DFT results

PET-MAD-S 1.6 (machine-learned potential) predicts that Ca2Ag3 [P-3m1, no. 164] has a lowest optical-branch frequency at the BZ center (negative for an imaginary mode) of 64.16 cm^-1.

optB88-vdW gives V3Mo5 [Im-3m, no. 229] a volume per atom of 14.8 Å³ per atom.

DFT-HSE06 predicts that CuGePTe [R3m] has a ΔHf of -0.04 eV atom⁻¹.

DFT-PBEsol predicts that CsInSe [C2/m] (remark: doubtful) has a static dielectric constant ε0 of 10.3.

DFT-r2SCAN gives L12 NbRu3 [Pm-3m, no. 221] ((111) in-plane biaxial strain of -2.4%) a DOS within ~0.2 eV of EF of 0.994 states/eV per atom, an average Fermi velocity of 5.306 10⁵ m/s, a strain energy of 33.45 meV/atom and an average in-plane normal stress (+ tensile, − compressive) of -16.21 GPa.

SG4 gives beta-CoGa (uniaxial strain ε = +2% along [001]) a strain energy of 1.127 meV/atom and a uniaxial tensile stress (negative in compression) of 1.351 GPa.

DFT-HSE06 gives WIr3 [Pm-3m, no. 221] a calculated Eg of 0.00 eV.

When unstrained AlP (F-43m) is measured, the smallest direct gap is 3.62 eV (experimental value from Madelung's handbook). WC predicts that zinc blende AlP (+1% biaxial strain in (110), no Poisson relaxation) has a calculated minimum direct band gap of 2.879 eV.

In experiments on BiOI (P4/nmm), the volume is 24.34 Å³/atom (295 K, diffraction). PET-OMat-S+D3(BJ) (machine-learned potential) gives tetragonal BiOI a volume per atom of 24.1 Å³ per atom.

DFT-PBEsol gives Ta3NbAs2P2 [Cm, no. 8] an arithmetic mean of the Voigt and Reuss shear moduli of 108.4 GPa, a Hill Young's modulus EH of 275.4 GPa, a frequency of the highest optical mode at Γ in the computed cell of 404.2 cm^-1, an alloy formation enthalpy from the Cm parent compounds Nb2AsP and Ta2AsP of -0.490 meV/atom, a ν_VRH of 0.270 and a longitudinal wave speed cL in a polycrystal of 5.641 km/s.

DFT-r2SCAN gives Ga3Al3As4Sb2 [Cm, no. 8] a volume per atom of 24.9 Å³ per atom.

TASK predicts that Cs2SrPbCl6 [Fm-3m, no. 225] has a calculated Eg of 6.08 eV.

MACE-MPA-0 (machine-learned potential) predicts that Ti4NO [P2/m, no. 10] has a B0 of 193 GPa.

DFT-PBEsol predicts that K4IClBr2 [I-4, no. 82] has a lowest optical-branch frequency at the BZ center (negative for an imaginary mode) of 31.69 cm^-1, an orientationally averaged electronic relative permittivity εr,∞ of 2.120, a polarization-averaged long-wavelength refractive index of 1.456 and a ne − no of -0.002.

revPBE0 gives LiZrRhGe [F-43m, no. 216] a volume per atom of 15.1 Å³ per atom.

GFN1-xTB (tight binding) predicts that TiSe2 [Pbcn] (-2.4% biaxial strain in the (001) plane, other dimensions held) (remark: doubtful: it relaxed to a cell whose proportions differ from the given one's by over 8%; without LO-TO splitting) has a top zone-centre optical mode of 282 cm^-1.